MoAu2 (P6/mmm, hexagonal) by rMGGAC → average DOS within approximately ±0.2 eV of the Fermi level 0.806 states/eV per atom, mean Fermi velocity ⟨v_F⟩ 3.600 10⁵ m/s, spin polarisation near the Fermi level 65.22 %, largest local spin magnetic moment μ_spin 0.827 Bohr magnetons
NbMo2S3Se3 (P3m1), +1% uniaxial strain along [1-100] by GFN1-xTB (tight binding) (remark: doubtful: it relaxed to a cell whose proportions differ from the given one's by over 8%) → average DOS within approximately ±0.2 eV of the Fermi level 0.514 states/eV per atom, E(ε) − E(0) 0.682 meV atom⁻¹, σ (uniaxial, tension positive) 1.152 GPa
Ru4Cu3Ag2 (Imm2, orthorhombic) by r2SCAN → average DOS within approximately ±0.2 eV of the Fermi level 0.879 states/eV per atom
InAl3N2As2 (Cm, monoclinic), under an applied pressure of 3 GPa by r2SCAN (remark: doubtful: the average over energy may be far from the value at the Fermi level itself, and can even change the other way) → average DOS within approximately ±0.2 eV of the Fermi level 0.039 states/eV per atom
Ru4IrCo (P3m1, trigonal), under uniaxial strain of -1.6% in the [11-20] direction by vdW-DF2 → average DOS within approximately ±0.2 eV of the Fermi level 0.910 states/eV per atom, spin polarisation near the Fermi level -3.05 %, largest local spin magnetic moment μ_spin 1.255 Bohr magnetons
Mn2NiAl3 (P4/mmm, tetragonal) by WC → average DOS within approximately ±0.2 eV of the Fermi level 0.489 states/eV per atom, spin polarisation near the Fermi level -30.64 %, largest local spin magnetic moment μ_spin 2.121 Bohr magnetons
A15 Nb3Pt (Pm-3n) by PBEsol+SOC → average DOS within approximately ±0.2 eV of the Fermi level 1.279 states/eV per atom
Nb5Pb (Cmmm, orthorhombic) by BEEF-vdW → average DOS within approximately ±0.2 eV of the Fermi level 0.877 states/eV per atom
Hf5AgIn4 (P4/mmm, tetragonal) by SOGGA → average DOS within approximately ±0.2 eV of the Fermi level 0.607 states/eV per atom
Pt2Ru2GeSi3 (Pm, monoclinic) by LDA → average DOS within approximately ±0.2 eV of the Fermi level 0.127 states/eV per atom
MnFeGe (P6_3/mmc, hexagonal) by WC → average DOS within approximately ±0.2 eV of the Fermi level 0.728 states/eV per atom, spin polarisation near the Fermi level 0.21 %, largest local spin magnetic moment μ_spin 2.180 Bohr magnetons
YNiGe2 (Cmcm, orthorhombic) by HSE06 → average DOS within approximately ±0.2 eV of the Fermi level 0.309 states/eV per atom
cubic V3Si, under uniaxial strain of -1% in the [110] direction by PBEsol → average DOS within approximately ±0.2 eV of the Fermi level 1.471 states/eV per atom, E(ε) − E(0) 0.030 meV atom⁻¹, σ (uniaxial, tension positive) -1.179 GPa
Ca2HfZr3Ir4 (C222, orthorhombic) by OFR2 → average DOS within approximately ±0.2 eV of the Fermi level 0.717 states/eV per atom
WGe2 (Fddd, orthorhombic), fixed TiGe2 cell by PBEsol → average DOS within approximately ±0.2 eV of the Fermi level 0.416 states/eV per atom
GdTe2 (P4/nmm, tetragonal) by mBEEF (remark: doubtful) → average DOS within approximately ±0.2 eV of the Fermi level 0.200 states/eV per atom
K2FeRuO6 (R3m, rhombohedral), under uniaxial strain of -0.5% in the [0001] direction by r2SCAN → average DOS within approximately ±0.2 eV of the Fermi level 0.161 states/eV per atom, spin polarisation near the Fermi level 14.84 %, largest local spin magnetic moment μ_spin 1.707 Bohr magnetons, E(ε) − E(0) 0.154 meV atom⁻¹, σ (uniaxial, tension positive) -0.365 GPa
Z-phase NbCrN, +0.8% (100) biaxial strain by r2SCAN → average DOS within approximately ±0.2 eV of the Fermi level 0.366 states/eV per atom, E(ε) − E(0) 2.345 meV atom⁻¹, average in-plane stress (σ_xx + σ_yy)/2 (tensile > 0) 4.297 GPa
Rh3Ni2Cu (P3m1) by r2SCAN → average DOS within approximately ±0.2 eV of the Fermi level 1.196 states/eV per atom, spin polarisation near the Fermi level -31.22 %, largest local spin magnetic moment μ_spin 0.945 Bohr magnetons
V3Zn2 (I4/mmm, tetragonal), under uniaxial strain of +1% in the [110] direction by r2SCAN → average DOS within approximately ±0.2 eV of the Fermi level 0.639 states/eV per atom, E(ε) − E(0) -0.081 meV atom⁻¹, σ (uniaxial, tension positive) -0.387 GPa
Sc2Pt3Pd3 (Pmmm) by TM → average DOS within approximately ±0.2 eV of the Fermi level 0.798 states/eV per atom
Ni2AgCu5 (C2/m, monoclinic) by HISS → average DOS within approximately ±0.2 eV of the Fermi level 0.211 states/eV per atom, spin polarisation near the Fermi level -11.17 %, largest local spin magnetic moment μ_spin 0.953 Bohr magnetons
CoFe5 (Amm2, orthorhombic), uniaxial [100] strain of +2.4%, laterally clamped by PBEsol (remark: doubtful) → average DOS within approximately ±0.2 eV of the Fermi level 1.176 states/eV per atom, spin polarisation near the Fermi level 5.85 %, largest local spin magnetic moment μ_spin 1.101 Bohr magnetons, E(ε) − E(0) 8.682 meV atom⁻¹, σ (uniaxial, tension positive) 11.24 GPa
Rb2Sc2Bi2S (I4/mmm) by rVV10 → average DOS within approximately ±0.2 eV of the Fermi level 0.242 states/eV per atom
AgCu2Al4 (R-3m, rhombohedral), under an applied pressure of 4 GPa by OFR2 → average DOS within approximately ±0.2 eV of the Fermi level 0.273 states/eV per atom
ScZr2Au3Al3 (Amm2, orthorhombic), (001) plane strained biaxially by +2%, remaining dimensions unchanged by r²SCAN-L → average DOS within approximately ±0.2 eV of the Fermi level 0.448 states/eV per atom, E(ε) − E(0) 12.07 meV atom⁻¹, average in-plane stress (σ_xx + σ_yy)/2 (tensile > 0) 5.258 GPa
Ta4Nb3W (P4/mmm, tetragonal), uniaxial [100] strain of +1.6%, laterally clamped by r2SCAN → average DOS within approximately ±0.2 eV of the Fermi level 1.248 states/eV per atom, E(ε) − E(0) 3.656 meV atom⁻¹, σ (uniaxial, tension positive) 4.355 GPa
NaCl-type HgS by OFR2 → average DOS within approximately ±0.2 eV of the Fermi level 0.473 states/eV per atom, mean Fermi velocity ⟨v_F⟩ 5.301 10⁵ m/s
VMn2Ge (P4/mmm), +2.4% biaxial strain in the (100) plane by OFR2 (remark: doubtful) → average DOS within approximately ±0.2 eV of the Fermi level 0.561 states/eV per atom, mean Fermi velocity ⟨v_F⟩ 2.505 10⁵ m/s, spin polarisation near the Fermi level -87.03 %, largest local spin magnetic moment μ_spin 1.004 Bohr magnetons, E(ε) − E(0) 15.68 meV atom⁻¹, average in-plane stress (σ_xx + σ_yy)/2 (tensile > 0) 8.884 GPa
ZnSn2HgSe4 (P2/m) by r2SCAN → average DOS within approximately ±0.2 eV of the Fermi level 0.252 states/eV per atom
1T-NbS2 (P-3m1, trigonal), under uniaxial strain of +1.2% in the [1-100] direction by OFR2 → average DOS within approximately ±0.2 eV of the Fermi level 0.635 states/eV per atom, mean Fermi velocity ⟨v_F⟩ 4.271 10⁵ m/s
tetrataenite (FeNi) by PBEsol → average DOS within approximately ±0.2 eV of the Fermi level 0.645 states/eV per atom, mean Fermi velocity ⟨v_F⟩ 4.547 10⁵ m/s, spin polarisation near the Fermi level -31.22 %, largest local spin magnetic moment μ_spin 2.535 Bohr magnetons, MCA energy (positive for easy-axis anisotropy) 0.043 meV atom⁻¹, uniaxial magnetocrystalline anisotropy constant K_u (positive for easy axis) 0.643 MJ/m³ [measured: FeNi (L1_0, P4/mmm): magnetic anisotropy constant 1.3 MJ/m³ (uniaxial Ku, partially ordered, order parameter 0.4); FeNi (alloy, Fm-3m): ordered moment 2.6 μB (for Fe, neutron diffuse scattering)]